Computed values

Compound & Symmetry & System & Theory & Remark & Enthalpy of formation [eV atom⁻¹] & measured \\
\hline
rock-salt AgCl & Fm-3m & - & PET-MAD-S 1.6 (machine-learned potential) & - & -0.64 & formation enthalpy -127 kJ/mol (cubic, 293 K) \\
titanium orthosilicate & No. 12 & - & MACE-MPA-0 (machine-learned potential) & - & -2.91 & - \\
Hf$_6$Co$_3$NiSi$_6$ & No. 8 & - & SevenNet-l3i5 (machine-learned potential) & - & -0.88 & - \\
Sr3AsBr3 & Pm-3m, #221 & - & PET-OMat-S (machine-learned potential) & - & -1.93 & - \\
CdZnSe$_2$ & No. 8 & - & PBEsol & - & -0.59 & - \\
Pd$_2$SeS$_3$ & No. 7 & - & r2SCAN & doubtful: it includes the strain energy of another functional's geometry & -0.33 & - \\
BiSb$_3$Te$_6$ & No. 6 & nanosheet, layer count 1 & LDA & doubtful: it includes the strain energy of another functional's geometry & -0.08 & - \\
gallium(II) selenide & No. 187 & - & r²SCAN+D3(BJ) & doubtful: it includes the strain energy of another functional's geometry & -0.68 & formation enthalpy -159 kJ/mol (298 K) \\
Y$_4$Hf$_3$SnO$_{14}$ & No. 166 & - & MACE-MPA-0 (machine-learned potential) & - & -3.48 & - \\
BiTaSe$_4$ & No. 8 & nanosheet, layer count 1 & LDA & doubtful: it includes the strain energy of another functional's geometry & -0.34 & - \\
NaLiTaNbS$_6$ & No. 146 & - & PBEsol & - & -1.04 & - \\
SnGeS$_2$Se$_2$ & No. 6 & nanosheet, layer count 1 & PBE+D3(BJ) & - & -0.25 & - \\
beta-silicon nitride & No. 176 & - & r2SCAN & doubtful: it includes the strain energy of another functional's geometry & -1.33 & formation enthalpy -828 kJ/mol, or -1.226 eV/atom (powder, 298.15 K, fluorine combustion calorimetry) \\
zirconium titanate & No. 13 & - & TPSS & doubtful: it includes the strain energy of another functional's geometry & -3.25 & ZrTiO4 (alloy, Pbcn): formation enthalpy -2024 kJ/mol, or -3.496 eV/atom (298.15 K, oxide-melt solution calorimetry) \\
Zn3SSe2 & P63mc & - & RPBE & - & -0.66 & - \\
HfNb2TiO8 & Cmm2 & - & PBE & - & -2.86 & - \\
Zr$_4$PtZn & No. 12 & - & MACE-MPA-0 (machine-learned potential) & - & -0.46 & - \\
KLaTi$_2$O$_6$ & No. 121 & - & PBE & doubtful: it includes the strain energy of another functional's geometry & -2.97 & - \\
zinc metastannate & No. 12 & - & MACE-MPA-0 (machine-learned potential) & - & -1.70 & - \\
rock-salt ZrN & Fm-3m & - & r²SCAN+SOC & - & -1.94 & formation enthalpy -87 kcal/mol (298 K) \\
SnSi$_3$ & No. 156 & - & PBE & - & 0.15 & - \\
SnC2SiO8 & Imm2 & - & r²SCAN+D3(BJ) & doubtful: it includes the strain energy of another functional's geometry & -1.74 & - \\
VRuCoNiSi8 & Cm & - & MS2 & doubtful: it includes the strain energy of another functional's geometry & -0.12 & - \\
Pb$_4$SSe$_2$Te & No. 47 & - & PET-OMat-S (machine-learned potential) & - & -0.51 & - \\
In2SeS & P-6m2 & - & PBEsol+D3(BJ) & doubtful: it includes the strain energy of another functional's geometry & -0.49 & - \\
HfCl4 & P2/c & - & vdW-DF-C09 & doubtful: it includes the strain energy of another functional's geometry & -2.10 & formation enthalpy -991.6 kJ/mol, or -2.055 eV/atom \\
Zn2SnGeO6 & R3 & - & PBE+D3 & doubtful: it includes the strain energy of another functional's geometry & -1.57 & - \\
In$_3$Ga$_4$AlSe$_8$ & No. 156 & - & PET-OMat-S+D3(BJ) (machine-learned potential) & - & -0.53 & - \\
Sr$_5$Ta$_2$Nb$_2$O$_{15}$ & No. 164 & - & PBEsol & - & -3.06 & - \\
CuPt-ordered In$_2$PAs & - & - & PBE+D3 & doubtful: it includes the strain energy of another functional's geometry & -0.23 & - \\
Ag3AsO4 & P-43n & - & SevenNet-l3i5 (machine-learned potential) & - & -0.62 & formation enthalpy -634.6 kJ/mol, or -0.82215 eV/atom \\
Cs2NbSbW2O12 & C2/m & - & PBEsol & - & -2.24 & - \\